DFT results

Compound, Symmetry, Case, Method, Volume [Å³/atom], experimental value
SrPd2GaAl, I-4m2, -, LDA, 19.1, -
gamma-nickel(II) orthosilicate, -, [111] axis strained uniaxially by -1.5%, r²SCAN, 9.2, "unstrained Ni2SiO4 (Fd-3m): volume 9.30 Å³/atom (296 K, diffraction)"